First-principles data

| Crystal | Symmetry | Method | Mean atomic volume [Å³ per atom] | experimental value |
|---|---|---|---|---|
| 3R-WS2 | R3m | r2SCAN+D3(BJ) | 18.0 | volume 17.74 Å³/atom (diffraction) |